According to r2SCAN, Mg3ZrO5 (C2/m) has a volume of 11.3 Å³/atom.
At the r²SCAN+rVV10 level, GeSi2P4 (P-3m1) shows a volume of 19.5 Å³/atom.
At the r²SCAN+rVV10 level, SiSe3 (Pc) shows a volume of 28.0 Å³/atom.
At the r²SCAN+U level, InMoO3 (R-3) shows a volume of 12.5 Å³/atom.
According to r²SCAN+rVV10, Hf2O3(CO2)3(CO3) (P21/c) has a volume of 12.7 Å³/atom.
At the r²SCAN+rVV10 level, CuSnP (P63/mmc) shows a volume of 18.6 Å³/atom.
According to r2SCAN, L12 ZrIr3 (Pm-3m) has a volume of 15.5 Å³/atom. In the lab, it shows a volume of 15.29 Å³/atom (diffraction).
At the r2SCAN level, BaMn2Sb2 (I4/mmm) shows a volume of 28.2 Å³/atom.
At the r²SCAN+rVV10 level, Fe4SnSe3S2 (Cmcm) shows a volume of 21.1 Å³/atom.
At the r2SCAN level, Be2Al6O11 (P-1) shows a volume of 8.3 Å³/atom.
At the r2SCAN level, Sc5MgSi (C2/m) shows a volume of 22.6 Å³/atom.
According to r2SCAN, wurtzite CuI (P63mc) has a volume of 27.3 Å³/atom. As measured, it has a volume of 28.51 Å³/atom (diffraction).
At the r²SCAN+rVV10 level, Fe2NbSb (P3m1) shows a volume of 15.9 Å³/atom.
According to r2SCAN, Ti4C (R-3m) has a volume of 14.9 Å³/atom.
At the LDA level, NaPtBi (P63/mmc) shows a volume of 20.1 Å³/atom.
According to r²SCAN+U+rVV10, 2H-CuInO2 has a volume of 13.6 Å³/atom. As measured, CuInO2 (R-3m) has a volume of 13.60 Å³/atom (diffraction).
At the PBEsol level, Cr3Co2SiC (Fd-3m) shows a volume of 10.1 Å³/atom.
At the r2SCAN level, Zn3In2N4 (P42/nmc) shows a volume of 13.4 Å³/atom.
At the r2SCAN level, Ca2MgO3 (Imm2) shows a volume of 12.6 Å³/atom.
At the r²SCAN+rVV10 level, ScAlSiO5 (P-1) shows a volume of 10.3 Å³/atom.
At the r2SCAN level, Al12W5O33 (R-3c) shows a volume of 9.2 Å³/atom.
According to r²SCAN+U, K2Co(SeO4)2·2H2O (P-1) has a volume of 12.5 Å³/atom. As measured, it has a volume of 12.52 Å³/atom (diffraction).
According to r2SCAN, Ge3N4 (Pbcn) has a volume of 13.2 Å³/atom.
At the r2SCAN level, AlV2O4 (Fd-3m) shows a volume of 10.0 Å³/atom. Experimentally, AlV2O4 (Fd-3m) has a volume of 9.82 Å³/atom (diffraction).
At the r²SCAN+U level, CaMoO3 (Pnma) shows a volume of 12.0 Å³/atom. In experiments on it, the volume is 11.84 Å³/atom (diffraction).
According to r²SCAN+rVV10, TiGeMoS4 (P1) has a volume of 19.1 Å³/atom.
At the r2SCAN level, Co3Sn2Si6 (C2/m) (spin-unpolarized) shows a volume of 15.4 Å³/atom.
At the r²SCAN+U level, SrLaFeTaO6 (Pc) shows a volume of 13.0 Å³/atom.
According to r²SCAN+U, Sr4Co3RuO12 (P2/m) has a volume of 11.8 Å³/atom.
According to r2SCAN, Mg2BeO3 (P61) has a volume of 9.7 Å³/atom.
At the r²SCAN+rVV10 level, GaNbSbO5 (C2/c) shows a volume of 12.8 Å³/atom.
According to r2SCAN, Ag3ScZrTe5 (C2/m) has a volume of 28.8 Å³/atom.